Simulation summary

| Crystal | Symmetry | System | Functional | Result |
|---|---|---|---|---|
| ScTi₄N₄ (scandium titanium nitride) | C2/c | - | r2SCAN | modulus of rigidity (G) 147 GPa; E-modulus 360 GPa |
| Cu₂MgSiTe₄ | Pmn2₁ | - | r2SCAN+rVV10 | V/N 27.4 Å³/atom |
| MnAs₂ (manganese arsenide) | Pa3̄ | - | r2SCAN | E_f -0.25 eV per atom |
| Ti₈AlSi₃ (titanium aluminum silicide) | P422 | - | r2SCAN | E_f -0.59 eV per atom |
| intermetallic CaPt | P6₃/mmc | reaction: uptake_O2 | the RPA on a reaction (on r2SCAN's orbitals) | RPA-calculated energy liberated on incorporation of O₂ 11.47 eV per molecule |
| La4Al6O15 | C2/c | - | an estimate of Ce³⁺'s light (PBEsol ΔSCF and a learned potential's force constants, scaled to measurement) | estimated E_em (Ce³⁺, 5d→4f) 3.51 eV |
| Li₂HgAl₂S₅ (lithium mercury aluminum sulfide) | C2 | - | HSE06 | theoretical bandgap 3.36 eV |
| MoGe2 | P6222 | - | r2SCAN | modulus of rigidity (G) 138 GPa; E-modulus 328 GPa |
| MgAl2Te2S2 | P-3m1 | Be on Al's site | the study of a defect (r2SCAN+rVV10, against HSE06's band edges, with one trapped carrier's self-interaction removed) | E_form (mid-gap Fermi level, growth conditions favoring the defect) 0.57 eV |
| SrCa₃O₄ (strontium calcium oxide) | Cmmm | - | r2SCAN | V/N 14.6 Å³/atom |
| Rb2CaSnO4 | Pbcm | (001) surface | HSE06, as a correction to r2SCAN+rVV10 | IP (HSE06) 2.03 eV; EA (HSE06) -2.29 eV |
| intermetallic Fe₃Al₁₃ | R3c | (123̄2) facet, NM calculation | r2SCAN | surface energy per unit area 1.50 J/m^2 |
| Li₈Hf₇N₁₂ (lithium hafnium nitride) | C2/m | - | r2SCAN | E_f -1.52 eV per atom |
| Hf₁₁WN₁₆ (hafnium tungsten nitride) | P4̄ | - | HSE06 | V/N 10.8 Å³/atom |
| TlNb₁₃O₃₃ (thallium niobium oxide) | Pmmm | - | r2SCAN | density ρ 4.48 g/cm^3; energy above the convex hull of competing phases 29 meV/atom; cohesive energy E_c 6.62 eV per atom |
| CaCoAlO₄ (calcium cobalt aluminum oxide) | Pnma | (011) facet, NM calculation | r2SCAN | surface energy per unit area 1.73 J/m^2 |